Computed values

- 4H-CdI<sub>2</sub>, sheet, number of layers: 2: HSE06@PBE theoretical smallest direct gap 3.371 eV [experimental value: CdI2 (P63mc): smallest direct gap = 3.8 eV (at an unstated temperature, by optical reflectivity, on a single crystal)]
- ordered AlTe<sub>0.5</sub>S<sub>0.5</sub>, sheet: HSE06@PBE (remark: doubtful) electron affinity 3.48 eV
- LiBr (I4/mmm), under +2% of biaxial strain in the (001) plane: DFT (PBE) lattice constant a 3.973 Å, lattice constant c 5.428 Å
- tetragonal SnF<sub>4</sub> (I4/mmm), sheet, number of layers: 3: PBE+D3(BJ) theoretical smallest direct gap 3.451 eV
- orthorhombic CuCoSi<sub>2</sub> (010) (Pmc2<sub>1</sub>), film thickness 5.6 Å: DFT (PBEsol) work function 4.15 eV
- NiCoSi4 (R-3m), Pt substituting for Ni, 1 in 4: DFT-LDA (remark: doubtful: it includes the strain energy of another functional's geometry) substitution energy 0.33 eV
- ordered SnS<sub>0.5</sub>Se<sub>0.5</sub>, sheet: DFT (PBEsol) electron affinity 3.36 eV
- cubic Fe<sub>2</sub>AlSi (110) (Fm-3m), film thickness 5.9 Å: PET-OMat-S (machine-learned potential) surface energy 1.99 J/m2
- rhombohedral AlLu<sub>3</sub>O<sub>6</sub> (R-3): r2SCAN meta-GGA elastic constant C33 238.0 GPa, elastic constant C44 75.64 GPa, Poisson's ratio (Hill average) 0.302, longitudinal speed of sound in a polycrystal 5.717 km/s, transverse speed of sound in a polycrystal 3.042 km/s, elastic Debye temperature 437.7 K
- trigonal Cd<sub>6</sub>S<sub>3</sub>TeSe<sub>2</sub> (P31m): r2SCAN meta-GGA electron effective mass 0.12 m_e
- orthorhombic ordered AlAs<sub>0.75</sub>Sb<sub>0.25</sub> (Pmm2): rSCAN theoretical band gap 1.16 eV
- tetragonal ordered Hf<sub>0.5</sub>Zr<sub>0.5</sub>O<sub>2</sub> (110) (I4<sub>1</sub>/a), film thickness 5.4 Å: HSE06@PBE electron affinity 1.68 eV
- tetragonal MoGeSi (I4mm): DFT (PBE) (remark: doubtful: it includes the strain energy of another functional's geometry) formation energy -0.28 eV/atom
- dhcp Pd (10-10) (P6<sub>3</sub>/mmc), film thickness 7.1 Å: DFT (PBEsol) density of states within about 0.2 eV of the Fermi level 2.361 states/eV per atom
- orthorhombic SnSr<sub>2</sub>S<sub>4</sub> (Ama2), V<sub>Sr</sub>[0] (8-fold site), supercell size: 28 atoms: DFT-LDA (remark: doubtful: the moment doesn't fit the electron count, so bands are partly filled on this k-mesh) theoretical widest gap near the Fermi level 2.333 eV, theoretical gap between filled and empty levels 0.000 eV
- tetragonal YOF (100), film thickness 9.5 Å: revTPSS electron affinity 1.00 eV